Calculated properties

formula  symmetry  case  method  remark  cell volume per atom [A^3/atom]  experiment
Nb7Co6  R-3m  -  DFT (PBEsol)  -  13.8  -
La3AlP  Pm-3m, #221  -  DFT (PBEsol)  -  33.4  -
InGaAsSb  P3m1, #156  -  DFT (r2SCAN)  -  28.7  -
NbTa5IrPt  Pmm2, #25  biaxial ε_∥ = +1%, (100) plane  DFT (r2SCAN)  -  17.4  -
zinc-blende ZnSe  F-43m, #216  -  PBE+U  -  23.7  volume = 22.76 Å³/atom (diffraction)
Ge3C  P-4m2, #115  -  GFN1-xTB (tight binding)  -  18.3  -
Hf2RuN3  I4/mmm  -  PET-OMat-S (machine-learned potential)  -  11.2  -
Nb3CrN4  Imm2  -  DFT (r2SCAN)  -  10.2  -
Cd4SSe3  Pmmm, #47  -  DFT (PBE)  -  23.0  -
Hf2TiMoSi2  P21/m, #11  biaxial ε_∥ = -1.2%, (010) plane  DFT (PBE)  -  16.8  -
CSi7  R3  +1.6% biaxial strain in the (0001) plane  GFN1-xTB (tight binding)  -  17.7  -
Si2CGe  P-4m2  -  GFN1-xTB (tight binding)  -  16.3  -
WTiSi2  Pm, #6  -  DFT (PBEsol)  -  14.3  -
SrBi2O6  P-31m  -  DFT (PBEsol)  -  15.9  volume = 15.77 Å³/atom (diffraction)
TiO2  P3221, #154  -  DFT (r2SCAN)  -  19.8  TiO2 (P42/mnm): volume = 10.39 Å³/atom (300 K, diffraction)
Ti4Co7Ge3Si3  R3m, #160  under 8 GPa pressure  DFT (r2SCAN)  -  12.0  -
CoPt3Ge4  Pm  +2.25% biaxial strain in the (001) plane  DFT (r2SCAN)  -  15.8  -
MnCoNi6  P4/mmm  -  DFT (PBE)  -  11.2  -
MnAuNiIn  F-43m  -  DFT (PBEsol)  -  15.4  -
TiTa8AlC6  P-6m2, #187  -  DFT (PBEsol)  -  12.8  -
BaSr2Sn3O9  P4/mmm, #123  biaxial ε_∥ = +1.5%, (001) plane  DFT (PBEsol)  -  13.9  -
YRu2P2  I4/mmm, #139  -  DFT (PBEsol)  -  15.4  -
Ag3In  P-6m2, #187  -  PET-OMAD-S (machine-learned potential)  -  18.2  Ag3In (Pm-3m): volume = 17.79 Å³/atom (diffraction)
Ge2ZrNbO6  P4/mmm  -  DFT (PBEsol)  -  13.1  -
Ti4CdSnC2  P-6m2, #187  biaxial ε_∥ = -1.2%, (0001) plane  PET-OMAD-S (machine-learned potential)  -  14.3  -
NbZrO4  P-4m2, #115  biaxial ε_∥ = +0.5%, (100) plane  PET-OMat-S (machine-learned potential)  -  11.3  -
SiO2  Pccn  +3% biaxial strain in the (100) plane  optB88-vdW  -  14.2  unstrained SiO2 (P3121): volume = 12.56 Å³/atom (diffraction)
RbMoIn2F6  Fm-3m  -  DFT (PBE)  -  20.8  -
Ba2TiVS6  P-3m1, #164  biaxial ε_∥ = +1%, (0001) plane  SevenNet-0 (machine-learned potential)  -  23.5  -
Ge2Sn3S5Se5  P3m1, #156  -  DFT-LDA  doubtful: it relaxed to a cell whose proportions differ from the given one's by over 8%  21.9  -
ZrSi2N4  R3m, #160  -  PET-MAD-S 1.6 (machine-learned potential)  -  10.5  -
SbGa2Al3N6  Cm, #8  -  DFT (PBEsol)  doubtful: the cells may differ in a second way, such as a distortion that only some of them made, so their differences needn't come from the stated change  11.9  -